DFT results

We ran GFN1-xTB (tight binding) on GeSi$_5$N$_8$ (Pm) (-2.4% biaxial strain in the (010) plane) and found that its V/N is 11.2 Å³ per atom. When Sr$_2$HfGeO$_6$ (Fm-3m) is calculated with DFT (LDA), the directionally averaged hole effective mass (harmonic mean) is 1.115 m_e. When SrAl$_2$HfO$_6$ (Imm2) (+2% biaxial strain in the (100) plane) is calculated with DFT-PBE, the V/N is 10.9 Å³ per atom. Experimentally, Ag (Fm-3m) has a volume of 17.06 Å³/atom (diffraction). When Ag is calculated with DFT-PBEsol, the V/N is 16.6 Å³ per atom. We ran PBE+U on Eu2Mn5Al12 (R-3m) and found that its V/N is 16.8 Å³ per atom. When CaCl2-type CaBr2 (Pnnm) is calculated with DFT-PBEsol (remark: without LO-TO splitting), the ω$_{max}$(Γ) is 211 cm^-1. We ran DFT-PBE on WO3 (Pm-3m) (-3% uniaxial strain along [110], other dimensions held) (remark: doubtful) and found that its directionally averaged hole effective mass (harmonic mean) is 1.713 m_e and its E$_{strained}$ − E$_{unstrained}$ is 16.66 meV per atom. When PbSnSTe (Pmmn) (+2.4% uniaxial strain along [001], other dimensions held) is calculated with PET-OMat-S (machine-learned potential), the min. optical phonon freq. at Γ (imag. as negative) is -40.62 cm^-1. When rhombohedral LaGaO$_3$ (R-3c) (+0.75% uniaxial strain along [0001]) is calculated with r2SCAN+D4, the effective mass of electrons is 0.48 m_e. When SnSiO$_4$ (Pc) (+3% uniaxial strain along [010]) is calculated with DFT-PBEsol, the directionally averaged hole effective mass (harmonic mean) is 4.947 m_e, the E$_{strained}$ − E$_{unstrained}$ is 0.804 meV per atom and the σ (uniaxial, tension positive) is 0.738 GPa. When SnGe$_3$ (P3m1) is calculated with PET-OMAD-S (machine-learned potential), the V/N is 25.7 Å³ per atom. We ran mBJ on ScCu$_2$GaO$_4$ (P-3m1) and found that its effective mass of electrons is 0.58 m_e. When a sheet of BAs is calculated with RPBE (remark: without LO-TO splitting), the ω$_{max}$(Γ) is 806 cm^-1. We ran DFT-PBEsol on KInS$_2$ (R-3m) (-0.75% biaxial strain in the (0001) plane) and found that its effective mass of electrons is 0.21 m_e. When AgGaSeS (I2$_1$2$_1$2$_1$) (-3% biaxial strain in the (001) plane) is calculated with DFT-PBEsol, the effective mass of electrons is 0.08 m_e. We ran DFT-r2SCAN on LaBiAl$_2$O$_6$ (P4/mmm) and found that its theoretical E$_g$ is 3.59 eV. When Sn$_2$Si$_3$Ge$_5$ (I-4m2) (+1.2% biaxial strain in the (001) plane) is calculated with DFT-PBEsol (remark: doubtful), the E$_{strained}$ − E$_{unstrained}$ is 2.379 meV per atom. When ScTaO$_2$S$_2$ (R-3m) is calculated with DFT-PBEsol, the formation energy is -1.79 eV/atom. When PbTiO$_2$Te (P4/mmm) is calculated with DFT-PBE, the V/N is 19.0 Å³ per atom. When a sheet of WTe2 is calculated with revPBE, the ionization potential is 4.60 eV. When PtAg2NiSi4 (Pm) is calculated with MACE-MPA-0 (machine-learned potential), the bulk elastic modulus is 76 GPa. We ran DFT-PBEsol on Lu2ScAlO6 (R-3) (remark: doubtful) and found that its directionally averaged hole effective mass (harmonic mean) is 1.082 m_e. When BiGa4AlN6 (P3m1) is calculated with PET-MAD-S 1.6 (machine-learned potential), the C$_{11}$ is 311.1 GPa, the C$_{12}$ is 110.0 GPa, the C$_{13}$ is 78.80 GPa, the C$_{33}$ is 304.4 GPa and the C$_{44}$ is -27.96 GPa. When Ba$_2$ZrPbO$_6$ (P4/mmm) is calculated with DFT-PBEsol, the C$_{33}$ is 272.1 GPa and the C$_{44}$ is 71.18 GPa. We ran DFT-PBE on CdZnTe2 (P3m1) (+0.75% biaxial strain in the (0001) plane) and found that its relative change in the (0001) interplanar spacing is -0.443 %. When BaSrCrO3 (Imm2) is calculated with CHGNet 0.3.0 (machine-learned potential) (remark: not the ground state; doubtful: it relaxed to a cell whose proportions differ from the given one's by over 8%; without LO-TO splitting), the ω$_{max}$(Γ) is 430 cm^-1. We ran PET-MAD-S 1.6 (machine-learned potential) on Ba3ZrTi2O9 (Cmm2) and found that its V/N is 13.6 Å³ per atom. We ran DFT-r2SCAN on Hf$_2$WMo$_3$N$_6$ (P3m1) (-1.5% biaxial strain in the (0001) plane) and found that its near-Fermi-level density of states (DOS, window half-width ≈ 0.4 eV) is 0.329 states/eV per atom, its E$_{strained}$ − E$_{unstrained}$ is 9.196 meV per atom and its mean biaxial stress (tension positive) is -9.562 GPa. When Cr$_2$Tl (I4/mmm) (-1.5% biaxial strain in the (001) plane) is calculated with DFT-PBE, the V/N is 15.2 Å³ per atom. We ran DFT-PBE on Ba$_3$Ti$_3$O$_8$ (C2/m) (-1% uniaxial strain along [100]) and found that its V/N is 14.3 Å³ per atom. Experiment gives YFe6Ga6 (alloy, I4/mmm) an ordered moment of 1.68 μB (for Fe, 15 K, neutron powder diffraction). When YFe$_6$Ga$_6$ (Immm) is calculated with DFT-PBE, the near-Fermi-level density of states (DOS, window half-width ≈ 0.4 eV) is 0.518 states/eV per atom, the spin polarisation in the vicinity of the Fermi level is -23.45 % and the largest local spin magnetic moment μ$_{spin}$ is 1.913 μB. We ran vdW-DF-cx on Ni$_2$GaSb (Pmn2$_1$) and found that its near-Fermi-level density of states (DOS, window half-width ≈ 0.2 eV) is 0.320 states/eV per atom.